First-principles data

potarite (PdHg), +1.5% (001) biaxial strain
functional: PBE
atomic volume: 18.3 Å^3/atom
measured: unstrained PdHg (P4/mmm): volume 16.95 Å³/atom (diffraction)

YScAl2O6 (space group #164), -2.4% (10-10) biaxial strain
functional: r2SCAN
atomic volume: 10.8 Å^3/atom

Al4PAs3 (space group #25), -1.6% (001) biaxial strain
functional: PBEsol
atomic volume: 22.0 Å^3/atom

RhCu (space group #65), under an applied pressure of 12 GPa
functional: PBE
atomic volume: 12.7 Å^3/atom

CoPt2NiSi4 (space group #6)
functional: SevenNet-0 (machine-learned potential)
atomic volume: 13.6 Å^3/atom

AuIn (space group #123)
functional: PBEsol
atomic volume: 19.9 Å^3/atom

CdHgPBr (space group #25)
functional: SevenNet-l3i5 (machine-learned potential)
remark: doubtful: it relaxed to a cell whose proportions differ from the given one's by over 8%
atomic volume: 31.5 Å^3/atom

wurtzite indium mononitride (space group #186)
functional: PBEsol
atomic volume: 15.5 Å^3/atom
measured: volume 15.39 Å³/atom (diffraction)

CuCdGaO3 (space group #156), under an applied pressure of 12 GPa
functional: PBEsol
atomic volume: 10.3 Å^3/atom

CoNi3Si8 (space group #123)
functional: SevenNet-l3i5 (machine-learned potential)
atomic volume: 13.2 Å^3/atom

SrRu2As2 (space group #139)
functional: PBEsol
atomic volume: 19.3 Å^3/atom

NaLi7O4 (space group Cm), +0.5% biaxial strain in the (010) plane
functional: PBE
atomic volume: 9.5 Å^3/atom